Formation energy: theory against experiment

cubic ReO3 (Pm-3m): calculated: r2SCAN -1.765 eV/atom; PBE -1.668 eV/atom | expt.: -147 kcal/mol, or -1.59 eV/atom (formation enthalpy, 298 K); -605 kJ/mol, or -1.57 eV/atom (formation enthalpy); -589.1 kJ/mol, or -1.526 eV/atom (formation enthalpy, 298 K)
orthorhombic SrCeO3: calculated: PBEsol -3.221 eV/atom; r2SCAN -3.429 eV/atom; HSE06 -3.204 eV/atom; HSEsol -3.306 eV/atom; PBE -3.172 eV/atom; r2SCAN+rVV10 -3.475 eV/atom | expt.: -1687 kJ/mol, or -3.497 eV/atom (formation enthalpy, 298.15 K, solution calorimetry in HCl + KI)
AuCu3-type LaPb3: calculated: PBE -0.448 eV/atom; r2SCAN -0.549 eV/atom; LDA -0.535 eV/atom; MACE-MPA-0 (machine-learned potential) -0.453 eV/atom; PET-OMat-S (machine-learned potential) -0.443 eV/atom; revPBE -0.408 eV/atom; BEEF-vdW -0.411 eV/atom; PBEsol -0.503 eV/atom | expt.: -49.18 kcal/mol, or -0.5332 eV/atom (formation enthalpy, AuCu3 type, 298 K, DTA); -229.3 kJ/mol, or -0.5941 eV/atom (formation enthalpy, 300 K, direct isoperibol calorimetry)
marcasite-type NiSb2: calculated: the RPA on formation and cohesion (on r2SCAN's orbitals) -0.21 eV/atom; PET-OMat-S (machine-learned potential) -0.189 eV/atom; r2SCAN -0.194 eV/atom; MACE-MPA-0 (machine-learned potential) -0.211 eV/atom; SevenNet-l3i5 (machine-learned potential) -0.213 eV/atom; PBEsol -0.234 eV/atom; LDA -0.147 eV/atom; PBE -0.201 eV/atom | expt.: -74.1 kJ/mol, or -0.256 eV/atom (formation enthalpy, ε)
Na3Hg2 (P42/mnm): calculated: PBE -0.228 eV/atom; r2SCAN -0.23 eV/atom | expt.: -96 kJ/mol, or -0.2 eV/atom (formation enthalpy, 298 K); -94.12 kJ/mol, or -0.1951 eV/atom (formation enthalpy, powder, calorimetry)
ScN (Fm-3m): calculated: LDA -2.325 eV/atom; PBEsol -2.108 eV/atom | expt.: -284.5 kJ/mol, or -1.474 eV/atom (formation enthalpy, single crystal, 298 K); -68 kcal/mol, or -1.47 eV/atom (formation enthalpy, 298 K)
tetragonal CsHF2 (I4/mcm): calculated: PBE -2.267 eV/atom | expt.: -923.8 kJ/mol, or -2.394 eV/atom (formation enthalpy, single crystal, 298 K); -904.2 kJ/mol, or -2.343 eV/atom (formation enthalpy, 298 K); -903.9 kJ/mol, or -2.342 eV/atom (formation enthalpy, 298.15 K)
K2CrO4 (Pnma): calculated: RPA, on the r2SCAN structure -2.07 eV/atom; HSEsol -1.905 eV/atom; PBE -2.045 eV/atom; PBEsol -2.064 eV/atom; r2SCAN -2.149 eV/atom; PBE0 -1.858 eV/atom; HSE06 -1.85 eV/atom; LDA -2.257 eV/atom | expt.: -1414.9 kJ/mol, or -2.0949 eV/atom (formation enthalpy, 298 K)
KH3Se2O6 (Pbcn): calculated: vdW-DF-cx -1.08 eV/atom; HSE06 -1.05 eV/atom; HSE06+D3 -1.094 eV/atom; LDA -1.318 eV/atom; vdW-DF3-opt2 -1.127 eV/atom; r2SCAN -1.1 eV/atom; PBEsol -1.126 eV/atom; MS2 -1.041 eV/atom | expt.: -1329.1 kJ/mol, or -1.1479 eV/atom (formation enthalpy, polycrystal, 298.15 K, solution calorimetry)
NdB4 (P4/mbm): calculated: PBEsol -0.592 eV/atom; PBE+D3 -0.596 eV/atom; r2SCAN+rVV10 -0.645 eV/atom; LDA -0.588 eV/atom; RPA, on the r2SCAN structure -0.6 eV/atom; PBE0 -0.621 eV/atom; PBE -0.558 eV/atom; SCAN -0.605 eV/atom | expt.: -266 kJ/mol, or -0.552 eV per atom (formation enthalpy, give or take 0.016, at 298 K)
Bi2O2Se (I4/mmm): calculated: PBE0 -0.917 eV/atom; r2SCAN, corrected for spin-orbit coupling -0.87 eV/atom; r2SCAN -1.048 eV/atom; PBEsol -1.054 eV/atom; rev-vdW-DF2 -1.066 eV/atom; HSE06 -0.901 eV/atom; PBE -0.952 eV/atom; AM05 -0.981 eV/atom | expt.: -438 kJ/mol, or -0.907 eV per atom (formation enthalpy, give or take 0.035, at 298 K, from decomposition pressures); -437.7 kJ/mol, or -0.9072 eV/atom (formation enthalpy, 298 K, temperature dependence of measured decomposition pressure)
spinel CdGa2O4 (Fd-3m): calculated: r2SCAN -1.862 eV/atom; HSE06 -1.721 eV/atom; BEEF-vdW -1.665 eV/atom; PW91 -1.674 eV/atom; PBEsol -1.74 eV/atom; PBE -1.62 eV/atom; LDA -2.001 eV/atom; MACE-MPA-0 (machine-learned potential) -1.794 eV/atom | expt.: -1355 kJ/mol, or -2.0064 eV/atom (formation enthalpy, 298 K); -324.1 kcal/mol, or -2.008 eV/atom (formation enthalpy, 298 K); -1356 kJ/mol, or -2.007 eV/atom (formation enthalpy, 298 K, Kubaschewski's thermochemical tables)
monazite-type ThSiO4: calculated: r2SCAN+rVV10 -3.668 eV/atom; r2SCAN -3.614 eV/atom; HSE06 -3.471 eV/atom | expt.: -2110.8 kJ/mol, or -3.6462 eV/atom (formation enthalpy, huttonite, 298.15 K); -2111 kJ/mol, or -3.646 eV per atom (formation enthalpy, by oxide melt solution calorimetry)
Na2Cr2O7·2H2O (P21): calculated: r2SCAN -1.633 eV/atom | expt.: -2575 kJ/mol for Na2Cr2O7(H2O)2, or -1.57 eV/atom (formation enthalpy, 298 K)
RbMoF6 (R-3): calculated: HSE06 -2.782 eV/atom; PBEsol -2.677 eV/atom; r2SCAN -2.905 eV/atom; r2SCAN+rVV10 -2.93 eV/atom | expt.: -2099 kJ/mol, or -2.719 eV/atom (formation enthalpy, 298 K, alkaline hypochlorite hydrolysis calorimetry)
Tl4CuTe3 (I4/mcm): calculated: r2SCAN+rVV10 -0.094 eV/atom | expt.: -203.8 kJ/mol, or -0.264 eV/atom (formation enthalpy, 298 K, EMF)